First-principles data

formula; symmetry; system; theory; remark; result; experiment
cubic Au₇Zr; Fm-3m; -; LDA; -; volume 17.3 Å³ per atom; -
monoclinic TaInP₂O₈; C2/m; -; r2SCAN; -; median energy of the optical transitions 7.454 eV; -
BaSrAu2S2F2; P4mm; -; HSE06; -; calculated band gap 1.45 eV; -
BiNbO4; Cmc21; -2% uniaxial strain along [100]; PBEsol; -; volume 13.7 Å³ per atom; unstrained BiNbO4 (P-1): volume = 13.55 Å³/atom (diffraction)
tetragonal CuY₂O₄; I4/mmm; lattice fixed to that of Ce₂CuO₄; PBEsol+SOC; -; density of states within about 0.2 eV of the Fermi level 0.106 states/eV per atom; -
ScSn2TaO6; P4/mmm; -; LAK; -; electron effective mass 0.28 electron masses; -
trigonal Cu₂Mg₂Ba₃As₄; P-3m1; -; SevenNet-l3i5 (machine-learned potential); -; "shear modulus (Hill average) 26.28 GPa; Young's modulus (Hill average) 66.90 GPa; elastic constant C11 88.08 GPa; elastic constant C12 34.71 GPa; elastic constant C13 30.20 GPa; elastic constant C33 77.11 GPa"; -
trigonal FeMn₂Ba₃O₉; P3m1; biaxially strained by +1.5% in the (0001) plane; MACE-MPA-0 (machine-learned potential); doubtful; volume 13.3 Å³ per atom; -
LaIrSbO6; P312; -3% biaxial strain in the (0001) plane; PBEsol+SOC; -; magnetic moment 0.04 μB per atom; -
tetragonal Ca₂Sr₂Sb₂Se; I4/mmm; lattice fixed to that of Sr₂Ca₂Sb₂S; PBEsol0; -; calculated band gap 1.92 eV; -
WCr2PtP; P4/mmm; -; TM; -; volume 15.4 Å³ per atom; -
cubic AlIrZrSr; F-43m; -; MACE-MPA-0 (machine-learned potential); -; bulk modulus 126 GPa; -
palmierite-type Mo₂PbK₂O₈; -; -; MACE-MPA-0 (machine-learned potential); without LO-TO splitting; highest zone-center phonon 895 cm⁻¹; -
monoclinic Ti₃C₂O; C2/m; -; HSE06; -; volume 9.9 Å³ per atom; -
trigonal AlInPSb; P3m1; lattice fixed to that of InGaPSb; r2SCAN; -; calculated band gap 0.46 eV; -
tetragonal GaInCu₂Se₄; I-4; -; PET-OMAD-S (machine-learned potential); -; formation energy -0.32 eV per atom; -